Crystal, Symmetry, System, Theory, Remark, Result, experiment
Si3GeSn2, Imm2, -, RPBE, doubtful, mean density of states in a window of roughly ±0.2 eV centred on E_F 0.056 states/eV per atom, -
PdNi3, Cmmm, -, r2SCAN, -, mean density of states in a window of roughly ±0.2 eV centred on E_F 0.844 states/eV per atom; Fermi velocity averaged over the Fermi surface 3.307 10⁵ m/s; spin polarization near E_F -65.08 %; max. atomic spin moment m_s 0.897 μ_B, -
InBC, P6_3/mmc, -, optB88-vdW, -, mean density of states in a window of roughly ±0.2 eV centred on E_F 0.252 states/eV per atom, -
SrCu4As2, R-3m, -1% isotropic strain within the (0001) plane, PBEsol, -, "mean density of states in a window of roughly ±0.2 eV centred on E_F 0.261 states/eV per atom; E_strained − E_unstrained 2.483 meV atom⁻¹; average in-plane normal stress (+ tensile, − compressive) -2.273 GPa", -
rock-salt HfC, Fm-3m, -, PBE, -, mean density of states in a window of roughly ±0.2 eV centred on E_F 0.142 states/eV per atom; polycrystalline shear modulus in the Voigt-Reuss-Hill approximation 184.6 GPa; isotropic Young's modulus in the Voigt–Reuss–Hill (VRH) scheme 441.2 GPa; C11 510.4 GPa; C12 106.4 GPa; C44 173.9 GPa, "shear modulus = 193 GPa (polycrystal, 298 K, C/Hf 0.967, adjusted to zero porosity), Young's modulus = 410 GPa (ceramic), C11 = 500 GPa (B1 NaCl, 298 K), C12 = 114 GPa (B1 NaCl, 298 K), C44 = 180 GPa"
Hf2ZrCN2, I4/mmm, "-2.4% (001) biaxial strain, out-of-plane dimension fixed", WC, -, mean density of states in a window of roughly ±0.2 eV centred on E_F 0.231 states/eV per atom, -
AuZn2, I4/mmm, +2.25% uniaxial strain parallel to [110], PBEsol, -, mean density of states in a window of roughly ±0.2 eV centred on E_F 0.268 states/eV per atom; Fermi velocity averaged over the Fermi surface 11.88 10⁵ m/s; uniaxial tensile stress (negative in compression) 1.744 GPa, -
Ta2CSi, Pmmn, -, PBE, -, mean density of states in a window of roughly ±0.2 eV centred on E_F 0.533 states/eV per atom, -
ordered Hf0.5Zr0.5N, R-3m, -1.5% isotropic strain within the (0001) plane, PW91, -, "mean density of states in a window of roughly ±0.2 eV centred on E_F 0.305 states/eV per atom; Fermi velocity averaged over the Fermi surface 8.306 10⁵ m/s; E_strained − E_unstrained 8.088 meV atom⁻¹; average in-plane normal stress (+ tensile, − compressive) -7.335 GPa", -
CoPtPdMn, Pmmm, -, LDA, not the ground state, mean density of states in a window of roughly ±0.2 eV centred on E_F 1.317 states/eV per atom; Fermi velocity averaged over the Fermi surface 2.619 10⁵ m/s; spin polarization near E_F -32.25 %; max. atomic spin moment m_s 3.399 μ_B, -
ReSTe, -, 2D sheet, rev-vdW-DF2, -, mean density of states in a window of roughly ±0.2 eV centred on E_F 0.842 states/eV per atom; average two-dimensional elastic modulus E_2D 86.81 N/m, -
WSnS3Se, P3m1, +2% biaxial strain in the (0001) plane, r²SCAN+rVV10, -, mean density of states in a window of roughly ±0.2 eV centred on E_F 0.206 states/eV per atom, -
Sb, Im-3m, -, RPBE, -, mean density of states in a window of roughly ±0.2 eV centred on E_F 0.649 states/eV per atom; Fermi velocity averaged over the Fermi surface 13.81 10⁵ m/s, -
SbTaC2, P63mc, on the lattice of SbVC2, PBEsol, -, mean density of states in a window of roughly ±0.2 eV centred on E_F 0.383 states/eV per atom, -
Cu2ZnPbO4, P-3m1, -, PBEsol, doubtful, mean density of states in a window of roughly ±0.2 eV centred on E_F 0.654 states/eV per atom, -
SmTiO2S, P4/mmm, -, r2SCAN, -, mean density of states in a window of roughly ±0.2 eV centred on E_F 1.059 states/eV per atom; spin polarization near E_F 86.59 %; max. atomic spin moment m_s 5.337 μ_B, -